First-principles data

crystal; symmetry; case; measured; method; remark; volume per atom [Å³/atom]
Ga6P5As; P-4m2; +1% uniaxial strain along [100]; -; PET-MAD-S 1.6 (machine-learned potential); -; 20.7
MnSr₂SbO₆; I4/mmm, no. 139; -; -; PBE+U; -; 13.0
Sc6MgCdC2; Fm-3m; -; -; MACE-MPA-0 (machine-learned potential); -; 19.0
VLaCsO₄; P4/nmm, no. 129; -; -; PBE+U; -; 16.4
delafossite PdCoO2; R-3m; -; -; vdW-DF; -; 11.1
Al₂GaAs₃; P3m1, no. 156; -; -; DFT (r2SCAN); -; 22.9
Mn3Co3Pt2; P4mm; -; -; PET-OMat-S (machine-learned potential); not the ground state; 13.2
Be₂EuSi₂O₇; Pmn2₁, no. 31; -; -; PBE+U; -; 11.1
Zn₂Ge₃Sn₃O₈; P4mm, no. 99; -; -; rev-vdW-DF2; -; 16.2
Mo₅W; P4/mmm, no. 123; [001] axis strained uniaxially by -1.6%; -; DFT-PBEsol; -; 15.3
Al₂Ga₄P₃Sb₃; P4̄m2, no. 115; [110] axis strained uniaxially by +2.4%; -; DFT-PBE; -; 25.4
Ti₂PbCaO₆; Amm2, no. 38; -; -; DFT-PBE; -; 13.3
NiCo₂Fe; P4/mmm, no. 123; -; -; DFT-PBE; -; 11.1
VTaN₂; P6̄m2, no. 187; -; -; DFT (LDA); -; 9.4
Ga₂Mg₄O₇; P6₃/mmc, no. 194; at 16 GPa; -; MACE-MPA-0 (machine-learned potential); -; 10.6
ordered Ge₀.₇₅Si₀.₂₅; P6̄m2, no. 187; [0001] axis strained uniaxially by -2%; -; DFT-PBEsol; -; 21.9
yttrium(III) fluoride (YF₃); Pm3̄m, no. 221; geometry optimized from trigonal R32; YF3 (Pnma): volume 11.95 Å³/atom (diffraction); RPBE; -; 21.4
anti-K2NiF4-type Ca₄P₂O; -; -; -; PET-OMAD-S (machine-learned potential); -; 21.1
FePt2Co; P4/mmm; -; -; DFT (r2SCAN); -; 13.6
Ba10As5ClBr4; R-3m; -; -; PET-OMat-S (machine-learned potential); -; 39.5
AuMgPb8; C222; -; -; r2SCAN+rVV10; -; 29.0
cassiterite (tin(IV) oxide); -; [001] axis strained uniaxially by -3%; unstrained SnO2 (P42/mnm): volume 11.92 Å³/atom (diffraction); PET-OMat-S (machine-learned potential); -; 12.5
Ni₂Pd₂SiGe₃; Pm, no. 6; ε_biax = -1.5% in the (001) plane; -; PET-OMat-S (machine-learned potential); -; 14.7
WNbS₂Se₂; P6̄m2, no. 187; -; -; GFN1-xTB (tight binding); -; 17.4
ordered Ga₀.₂₅Al₀.₇₅N; P4̄m2, no. 115; ε_biax = -1.2% in the (110) plane; -; DFT (r2SCAN); -; 10.5
AlCuTi₂; Cmmm, no. 65; -; -; DFT-PBEsol; -; 14.8
Ru₂HfN₃; P3̄m1, no. 164; -; -; MACE-MPA-0 (machine-learned potential); doubtful: it relaxed to a cell whose proportions differ from the given one's by over 8%; 10.6
PtGeSSe; P4mm, no. 99; -; -; MACE-MPA-0 (machine-learned potential); -; 19.3
BaCaTi2O6; P4/mmm; -; -; DFT-PBEsol; -; 11.9
NbWO4; Cmmm; -0.8% biaxial strain in the (100) plane; -; PET-MAD-S 1.6 (machine-learned potential); -; 11.2
Sc₂CdO₄; Fd3̄m, no. 227; -; -; PW91; -; 13.2
rock-salt niobium(III) nitride; -; -; volume 10.47 Å³/atom (diffraction); DFT (r2SCAN); -; 10.7